Simulation summary

Task: estimate the HSE06 hybrid DFT result for a neutral oxygen vacancy in huntite-type NdGa3B4O12 (O-rich).
Answer: formation energy E_f 5.78 eV

Q: What does r2SCAN meta-GGA give for ZrLiSb in P4/nmm?
A: The B0 is 74 GPa.

Q: What does r2SCAN meta-GGA give for the (0 0 1) facet of tetragonal MoBaO4 (remark: on (001), with the saddle 0.02 eV below the gas)?
A: The activation energy for H2O dissociation from the gas phase (this run's DFT functional) is 0.00 eV.

Task: estimate the r²SCAN+rVV10 result for the (21-34) surface of Ca3MoO6 in R-3.
Answer: γ_surf 1.11 J/m²

Q: What does r²SCAN+rVV10 give for IrIn7Se20 in P1?
A: The B0 is 18 GPa.

Q: What does r2SCAN meta-GGA give for CoFe4SiB2 in I4/mcm?
A: The specific surface energy of the easiest face in its most favourable termination is 2.04 J/m² and the Φ (lowest-energy face, lowest-energy termination) is 4.80 eV.

Task: estimate the r2SCAN meta-GGA result for Zr3HfC2 in R-3m (rich: C).
Answer: γ (most stable face and termination, C-rich limit) 1.83 J/m² and work function Φ for the most stable facet and termination at the C-rich limit 3.57 eV

Q: What does r²SCAN+U+rVV10 give for CoTeO3 in Pnma?
A: The total magnetic moment per atom is 0.00 μ_B/atom.

Task: estimate the r2SCAN meta-GGA result for MnHf2 in Fd-3m.
Answer: largest site-resolved magnetic moment 3.04 μ_B, net magnetization 0.00 T, absolute spin polarisation at the Fermi level 0.00 % and energy by which FM order is favored over the best competing order -120 meV per magnetic atom

Q: What does r2SCAN meta-GGA give for the (3 1 -1) facet of Pt2Ni5 in C2/m?
A: The adsorption energy of intact H2 (r²SCAN) is -0.28 eV.

Task: estimate the r²SCAN+rVV10 result for the (01-12) surface of NiVF6 in R-3 (remark: about 0.6 eV more on a face of like energy).
Answer: electron affinity Eea calculated with a semilocal XC functional 6.39 eV and semi-local DFT ionization potential (IP) 7.22 eV

Q: What does r2SCAN meta-GGA give for CaRaO2 in Pnma?
A: The heat of formation is -2.82 eV/atom.

Task: estimate the r²SCAN+rVV10 result for SmNdTe3 in Pnma.
Answer: G-modulus 30 GPa and Young's modulus of elasticity 77 GPa

Task: estimate the r²SCAN, against HSE06's band edges result for a hydrogen interstitial defect in Al14Sr12O33 in I-4.
Answer: donor energy level below the bottom of the conduction band 0.26 eV, depth of the deepest CTL from the closest band edge 0.26 eV, acceptor transition level relative to the valence band maximum 2.57 eV and formation energy of H_i⁺ at the VBM relative to H2 gas -2.52 eV

Task: estimate the r2SCAN meta-GGA result for CdCu2SiSe3S in Cm.
Answer: heat of formation -0.52 eV/atom

Task: estimate the r²SCAN+U result for Magnéli phase Ti8O15.
Answer: cell volume per atom 10.6 Å³/atom
Measurements on Ti8O15 (P-1) find a volume of 10.52 Å³/atom (diffraction).

Q: What does DD-r²SCANH with spin-orbit coupling give for AgCu7P16 in P1?
A: The calculated band gap is 1.31 eV.

Task: estimate the r²SCAN+rVV10 result for half-Heusler SnCoNb.
Answer: cell volume per atom 17.2 Å³/atom
When it is measured, the volume is 17.53 Å³/atom (diffraction).

Task: estimate the r²SCAN+rVV10 result for Rb5As2Br2 in Cmce.
Answer: degree of elongation of the equilibrium particle shape 1.09, ECS flatness 1.28, surface area fraction of the dominant form on the equilibrium crystal shape 25 %, weighted surface energy of the Wulff shape 0.27 J/m², formation energy of a 5-nanometer particle -1.084 eV/atom and equilibrium crystal shape (ECS) sphericity Ψ 0.91

Task: estimate the the study of doping limits (r²SCAN+rVV10, against HSE06's band edges) result for LiGe2N3 in Cmc21.
Answer: n-type pinning energy below the CBM 0.51 eV, Fermi-level limit for hole doping, measured upward from the top of the valence band 1.54 eV and larger of the doping-limit offsets EC − E_lim(n) and E_lim(p) − EV 1.54 eV

Task: estimate the r²SCAN+rVV10 result for NbBiO4 in I41/a.
Answer: total magnetic moment per atom 0.00 μ_B/atom

Task: estimate the r²SCAN+rVV10 result for GaGeS3 in P-31m.
Answer: hydrogenic acceptor level depth EA − EV 155.4 meV, acceptor Bohr radius 3.6 Å, hydrogenic donor binding energy 19.3 meV, effective Bohr radius of a hydrogenic donor 30.1 Å and static permittivity εs in the screened Coulomb potential of a point charge 12.7

Task: estimate the r2SCAN meta-GGA result for anti-Ruddlesden-Popper Sr4P2O in I4/mmm.
Answer: ion-clamped dielectric constant (r²SCAN) 6.32

Task: estimate the HSE06 hybrid DFT result for In2CdGeN4 in Pmn21.
Answer: calculated smallest direct band-gap energy Eg,dir 1.40 eV and calculated E_gap with SO coupling 1.40 eV

Task: estimate the r2SCAN meta-GGA result for Al2FeHf6 in P-62m.
Answer: calculated density 11.18 g/cm3, energy relative to competing phases 13 meV atom⁻¹, energy of cohesion 5.82 eV/atom and N(EF) 0.88 per eV per atom

Q: What does r2SCAN meta-GGA give for Ni4SrAs2 in P42/mnm?
A: The calculated density is 7.61 g/cm3, the energy relative to competing phases is 105 meV atom⁻¹, the energy of cohesion is 4.17 eV/atom and the N(EF) is 0.84 per eV per atom.

Task: estimate the r2SCAN meta-GGA result for a carbon interstitial defect in Al11GaMg17 in Cm.
Answer: binding energy of an extra carbon atom to the host lattice -1.26 eV, relaxation volume Ω_rel of an interstitial carbon atom 2.1 Å3 and change in total magnetic moment of the cell on adding one C atom 0.00 μ_B

Task: estimate the r²SCANh result for GaBi23Ge2O40 in P1.
Answer: heat of formation -1.34 eV/atom

Q: What does r²SCAN+U give for Sn2TiO6 in P42/mnm?
A: The heat of formation is -2.38 eV/atom.

Task: estimate the derived from HSE06, and from the study of doping limits (r²SCAN, against HSE06's band edges) result for YLaO3 in Ibca.
Answer: energy span from the hole-doping limit to the electron-doping limit 4.24 eV

Q: What does r2SCAN meta-GGA give for Fe2Ti4As3 in Amm2?
A: The total magnetic moment per atom is 0.00 μ_B/atom.

Task: estimate the a Pourbaix diagram (r²SCAN, with tabulated energies of ions and oxides) result for MnCo4Ge6 in I-42m (pH: 7).
Answer: thermodynamic driving force for aqueous decomposition at pH 7 and a potential of 1.23 V 4.36 eV/atom, fraction of non-O, non-H atoms dissolved or released as gas at pH 7 and 1.23 V 54 % and volume ratio of oxygen-containing solid products to the parent phase at pH 7 and 1.23 V 0.9